First-principles data

At the GAM level, Ga2BN3 in Imm2, No. 44 (at 2.5 GPa) (remark: without LO-TO splitting) shows a top optical phonon of 872 cm-1.

In the lab, In2O3 (cubic bixbyite, Ia-3) shows a highest zone-centre phonon of 628 cm⁻¹ (powder, 300 K, Raman scattering). At the r2SCAN level, Rh2O3(III)-type In2O3 (remark: without LO-TO splitting) shows a top optical phonon of 617 cm-1.

According to PBEsol, Mg2ZnO3 in I4/mmm, No. 139 (+0.5% biaxial strain in the (100) plane) (remark: without LO-TO splitting) has a top optical phonon of 552 cm-1.

According to PBEsol, Ru2PtNiAl4 in P4mm, No. 99 (remark: without LO-TO splitting) has a top optical phonon of 384 cm-1.

According to SevenNet-0 (machine-learned potential), Ga4Al2PSb5 in P3m1 (remark: without LO-TO splitting) has a top optical phonon of 333 cm-1.

At the PBEsol level, Al3Cu4 in I4/mmm, No. 139 (remark: without LO-TO splitting) shows a top optical phonon of 374 cm-1.

According to PET-OMat-S (machine-learned potential), NiTa2O6 in Cmmm (remark: not the ground state; without LO-TO splitting) has a top optical phonon of 860 cm-1.

At the PET-OMat-S (machine-learned potential) level, MnPtBi2O8 in Cmmm, No. 65 (remark: without LO-TO splitting) shows a top optical phonon of 635 cm-1.

At the PET-OMat-S (machine-learned potential) level, Pd2NiGa in P4/mmm, No. 123 (remark: without LO-TO splitting) shows a top optical phonon of 225 cm-1.

At the PET-OMat-S (machine-learned potential) level, Sr2CaNAs in P4/mmm, No. 123 (remark: without LO-TO splitting) shows a top optical phonon of 292 cm-1.

At the SevenNet-0+D3(BJ) (machine-learned potential) level, RbAgSiCl6 in P312, No. 149 (remark: without LO-TO splitting) shows a top optical phonon of 463 cm-1.

According to r2SCAN, Na2InAlSe4 in I-4 (remark: without LO-TO splitting) has a top optical phonon of 364 cm-1.

According to PET-MAD-S 1.6 (machine-learned potential), Ti2NbCu6 in P6/mmm, No. 191 (remark: without LO-TO splitting) has a top optical phonon of 270 cm-1.

According to PBEsol+D3(BJ), CsAuBr2 in P4/nmm, No. 129 (remark: without LO-TO splitting) has a top optical phonon of 184 cm-1.

According to PET-OMat-S (machine-learned potential), Y3Fe2Co6Ni in R-3m, No. 166 (remark: without LO-TO splitting) has a top optical phonon of 277 cm-1.

At the rVV10 level, Sn2GeZnS4 in Pm, No. 6 (remark: without LO-TO splitting) shows a top optical phonon of 313 cm-1.

At the vdW-DF3-opt2 level, Pb2Ti2O5 in P4/mmm, No. 123 (remark: without LO-TO splitting) shows a top optical phonon of 523 cm-1.

At the PET-OMat-S (machine-learned potential) level, TiCoPtAl in F-43m, No. 216 (remark: without LO-TO splitting) shows a top optical phonon of 287 cm-1.

At the HSE06 level, FeRh2Ga3 in P4/mmm (remark: without LO-TO splitting) shows a top optical phonon of 280 cm-1.

At the Stillinger-Weber (force field) level, Cd3HgZn4S8 in R3m, No. 160 (remark: without LO-TO splitting) shows a top optical phonon of 451 cm-1.

At the PBEsol level, RbMgAs in P4/nmm, No. 129 (remark: without LO-TO splitting) shows a top optical phonon of 288 cm-1.

According to PBEsol, Ni5AgSe in P4/mmm, No. 123 (remark: without LO-TO splitting) has a top optical phonon of 269 cm-1.

At the PBEsol level, MgSn4S5 in I4/m, No. 87 (remark: without LO-TO splitting) shows a top optical phonon of 254 cm-1.

According to PET-MAD-S 1.6 (machine-learned potential), RaSr2Pb6As6 in P-31m, No. 162 (remark: without LO-TO splitting) has a top optical phonon of 159 cm-1.